Q: What does HSE give for Y5Si3O12N (P21/m)?
A: The computed band gap is 5.76 eV.

Q: What does r²SCAN give for MgZn4O5 (P3m1)?
A: The crystallographic density D_x is 5.13 g/cm³, the energy above the convex hull of competing phases is 22 meV atom⁻¹ and the cohesive energy (E_coh) is 4.04 eV per atom.

Q: What does r²SCAN give for rhombohedral NiF3 (R-3c)?
A: The polarization contrast in reflectance at 555 nm is 2 points.

Q: What does GGA-PBEsol give for Ni6Si2B (P-62m)?
A: The formation energy per atom is -0.55 eV per atom.

Task: estimate the r2SCAN+rVV10 with the gap of HSE06, with independent particles result for Ag2TaNbO6 (R3).
Answer: film extinction coefficient at 193 nm 1.29 and film n at 193 nm 2.41

Task: estimate the r2SCANh result for Cd3Ga2Ti3O12 (P1).
Answer: computed minimum direct band gap 3.98 eV, computed energy gap including spin-orbit interaction 3.96 eV, crystallographic density D_x 6.34 g/cm³ and energy above the convex hull of competing phases 80 meV atom⁻¹

Task: estimate the r2SCAN+rVV10 result for the (103) surface of ottemannite Sn2S3 (Pnma).
Answer: surface energy per unit area 0.28 J/m2

Task: estimate the r²SCAN result for B5CN4 (I-4).
Answer: formation energy per atom -0.87 eV per atom

Task: estimate the HSE result for AlTaO4 (P2/c).
Answer: computed minimum direct band gap 5.61 eV, crystallographic density D_x 7.52 g/cm³ and energy above the convex hull of competing phases 21 meV atom⁻¹
In the lab, AlTaO4 (alumotantite, Pbcn) shows a density of 7.47 g/cm³.

Q: What does r²SCAN give for HfMnFe4 (F-43m)?
A: The modulus of elasticity in shear is 78 GPa and the tensile modulus is 197 GPa.

Task: estimate the r²SCAN result for RaTcO3 (R-3m).
Answer: magnetic moment per atom 0.00 μB per atom

Q: What does phonons alone in r2SCAN, at 300 K give for Co4Be17Al3 (P-43m) (spin-orbit: if heavy)?
A: The intrinsic (phonon-limited) resistivity ρ at 300 K is 19.64 micro-ohm cm and the electronic mean free path ℓ at T = 300 K from r²SCAN, with any spin–orbit coupling correction included is 13.9 nm.

Task: estimate the r2SCAN+U+rVV10 result for PbMnSBr2 (Pnma).
Answer: computed band gap 2.90 eV

Q: What does r²SCAN give for LaTa7O19 (P-6c2) (no spin)?
A: The crystallographic density D_x is 8.40 g/cm³ and the cohesive energy (E_coh) is 7.42 eV per atom.

Q: What does r2SCAN+U give for CdMn3In8O16 (P-4m2)?
A: The volume per atom is 13.4 Å3/atom.

Task: estimate the r2SCAN+U result for orthorhombic perovskite LaVO3.
Answer: volume per atom 12.1 Å3/atom
Experimentally, it has a volume of 12.08 Å³/atom (diffraction).